Simulation summary

[PBEsol] monoclinic NaSb (sodium antimonide) in P21/c, #14: atomic volume = 29.1 Å³/atom; vs experiment: volume 29.80 Å³/atom (diffraction)
[PBEsol] tetragonal Nd2FeCoO6 (neodymium iron cobalt oxide) in P4/mmm, #123: average DOS within approximately ±0.2 eV of the Fermi level = 2.031 states/eV per atom, spin polarization P close to the Fermi level = 55.75 %, highest spin magnetic moment among all atomic sites = 2.943 Bohr magnetons
[PBEsol] Ba2Si3O8 in P21, +0.75% biaxial strain in the (001) plane: conduction-band effective mass = 0.45 m_e
[r2SCAN] cubic Li2ZnTi3O8 (lithium zinc titanium oxide) in P213, #198, +0.8% biaxial strain in the (001) plane: frequency of the lowest Γ-point optical mode (negative values denote imaginary frequencies) = 92.60 cm^-1, average ε∞ = 4.583, n_avg (long-wavelength limit, mean over directions) = 2.141
[HSE06] tetragonal intermetallic Ti5MoCu4 in P4/mmm, #123: calculated Eg = 0.00 eV
[r2SCAN+D3(BJ)-ATM] triclinic C6H2B2Cl2O4 in P-1, #2, at 4 GPa: conduction-band effective mass = 1.32 m_e
[PBEsol] tetragonal intermetallic Nb2MoCo6Al3 in P4/mmm, #123: density = 8.111 g/cm³, nearest-neighbor distance averaged over all atoms = 2.484 Å, lattice parameter a = 2.737 Å, lattice parameter c = 19.58 Å, mean Nb-site bond distance (CN = 8) = 2.645 Å
[MACE-MPA-0 (machine-learned potential)] orthorhombic Rh2SiAs in Pmc21, #26: frequency of the lowest Γ-point optical mode (negative values denote imaginary frequencies) = 77.15 cm^-1